DFT results

## orthorhombic VRh (space group Pmma, No. 51)
HSE06 results
volume: 13.3 Å³/atom
lab value: VRh (P4/mmm): volume = 13.58 Å³/atom (diffraction)

## trigonal Pd2In3 (space group P-3m1, No. 164), +2.4% uniaxial deformation along [0001]
r²SCAN+SOC results
remark: doubtful
energy relative to the unstrained cell: 4.624 meV/atom

## orthorhombic In4AlPN4 (space group Imm2, No. 44)
HISS results
calculated band gap: 0.67 eV

## cubic In4Au4BiSb3 (space group P-43m, No. 215)
r2SCAN results
lowest optical phonon at the zone centre (negative if imaginary): 31.11 cm⁻¹